Mg6MnGa2, (10-10) film, approximately 14 Å thick, indexed in the ordered unit cell, with Al on the outermost Ga sites by HSE06 hybrid DFT → magnetic moment per atom 0.46 μB per atom
InFeB2O6 [R-3, No. 148], Al dopant on an In site (Al_In), 1 out of 4 by DFT (PBEsol) (remark: not the ground state) → net magnetic moment of the simulation cell (spin only) 20 μB, largest local spin magnetic moment μ_spin 3.989 μB
Ba2IrZnO6 [Fm-3m, No. 225], Cl dopant on an O site (Cl_O), 1 out of 18 by HSE06 hybrid DFT (remark: not the ground state; doubtful: the run may have ended in a false, metastable or unconverged electronic or spin state) → computed largest energy gap near the Fermi level 0.772 eV, computed HOMO-LUMO gap 0.000 eV
Mg2YAu [Cmcm, No. 63] by r²SCAN+SOC (remark: doubtful: it includes the strain energy of another functional's geometry) → heat of formation -0.58 eV atom⁻¹
Zr2TiAl3 [P63/mmc], (10-10) surface, 4.7 Å film by PBEsol+DMFT → computed electronic band gap 0.00 eV
CsGaH4 [Pnma] by HSE06 hybrid DFT → volume 20.0 A^3/atom
BaCaO2 [Pnma, No. 62], (010) surface, slab thickness = 9.2 Å by MACE-MPA-0 (machine-learned potential) → surface energy 0.86 J m⁻²
FrHClBr [Pm, No. 6], neutral vacancy on the Fr sublattice (V_Fr), 32-atom supercell by N12 → net magnetic moment of the simulation cell (spin only) 1 μB, largest local spin magnetic moment μ_spin 0.143 μB
MgTi2Pd4Zn [R-3m, No. 166], neutral vacancy on the Pd sublattice (V_Pd) (14-fold site), 32-atom supercell, elemental reference states by HSE06 hybrid DFT (remark: doubtful: it includes the strain energy of another functional's geometry) → defect formation enthalpy ΔHf 2.02 eV
Sc4TiN5 [I4/mmm, No. 139], (110) surface, slab thickness = 4.4 Å by HSEsol → electronic DOS in a window of about ±0.2 eV centered on the Fermi energy 0.135 states/eV per atom
Zn3S2Te [P63mc, No. 186], (10-10) surface, slab thickness = 10.3 Å by HSE03+SOC → EA 3.90 eV
SnO2 [Fd-3m] by MACE-MPA-0 (machine-learned potential) → Voigt–Reuss–Hill shear modulus 46.28 GPa, polycrystalline Young's modulus (Hill) 114.0 GPa, elastic modulus C11 110.0 GPa, elastic modulus C12 51.05 GPa, elastic modulus C44 62.67 GPa, Voigt-Reuss-Hill Poisson ratio ν_VRH 0.231; vs measured: SnO2 (P42/mnm): shear modulus = 98 GPa (polycrystal, 293 K), Young's modulus = 263 GPa (298 K), Poisson's ratio = 0.29 (single crystal, Voigt-Reuss-Hill average of ultrasonic elastic constants)